trigonal CsWSO$_{6}$ [P312] by WC => density of states within about 0.2 eV of the Fermi level 0.231 states/eV per atom
orthorhombic ZnS [Cmc2$_{1}$], lattice fixed to that of MnS by GGA-PBEsol => mean distance to the nearest neighbour 2.316 Å, mean distance from the Zn site to its 4 nearest neighbours 2.326 Å
monoclinic K$_{2}$PbSnGeTe$_{4}$ [Cm] by CAM-B3LYP => theoretical band gap 3.88 eV
WAl8 [I4/mmm], +2% biaxial strain in the (001) plane by GGA-PBEsol => volume 16.0 Å³ per atom
tetragonal Na$_{5}$CuO$_{2}$Te [P4/mmm] by MACE-MPA-0 (machine-learned potential) (remark: without LO-TO splitting) => highest zone-center phonon 607 cm⁻¹
orthorhombic CsPrCdSe$_{3}$ [Cmcm], -1% biaxial strain parallel to (001) by GGA-PBEsol => longest distance from Se to its first shell of neighbours 2.979 Å, strain normal to the (001) plane 0.319 %
orthorhombic NaEuAg$_{2}$Cu$_{2}$Ge$_{4}$ [C222] by GGA-PBEsol => formation energy -0.22 eV per atom
tetragonal Hf$_{4}$CO [I4$_{1}$md] by HSE => theoretical band gap 0.00 eV
tetragonal AuSn$_{4}$ [I4$_{1}$/a] by LAK (remark: doubtful: it includes the strain energy of another functional's geometry) => formation energy 0.25 eV per atom; vs measured: AuSn4 (Aea2): formation enthalpy = -39.5 kJ/mol, or -0.08188 eV/atom (solution calorimetry)
hexagonal Ge2Bi2Te5 [P-3m1] by r²SCAN => hole mass (harmonic mean over directions) 0.131 m_e
Ta5Sb [P2/m] by WC => density of states within about 0.2 eV of the Fermi level 0.693 states/eV per atom
Al2 As5 B1 Ga1 In1 [Cm, no. 8] by mBJ => electron effective mass 0.40 electron masses
CaMgV2O7 [C2] by r²SCAN (remark: doubtful) => hole mass (harmonic mean over directions) 4.408 m_e
Sn6N6TeS2 [P-31m] by HSEsol => theoretical band gap 0.00 eV
Pb2ScTaO6 [Pmm2], on the lattice of Pb2FeTaO6 by GW (G0W0@r²SCAN) => theoretical band gap 3.37 eV
BaIrCu2 [R-3m], on the lattice of BaNiCu2 by GGA-PBEsol => bulk modulus 98 GPa